Computed values

Q: What does AM05 give for AuIn2 (space group Pnma, No. 62) (+1.6% biaxial strain in the (100) plane)?
A: The calculated band gap is 0.00 eV.
As measured, unstrained AuIn2 (Fm-3m) has a band gap of 0 eV (a metal, no gap).

Q: What does PBEsol0 give for Xe (xenon) (space group Fm-3m, No. 225) (at 4 GPa)?
A: The calculated band gap is 8.10 eV.
Experiment gives Xe (solid) at ambient pressure a band gap of 9.3 eV (at normal density).

Q: What does r2SCAN give for La2AgAuO4 (space group P-1, No. 2) (+2% uniaxial strain along [010])?
A: The calculated band gap is 2.13 eV.

Task: estimate the HSE06 result for Nb2Si3C5 (space group I-4m2, No. 119).
Answer: calculated band gap 0.00 eV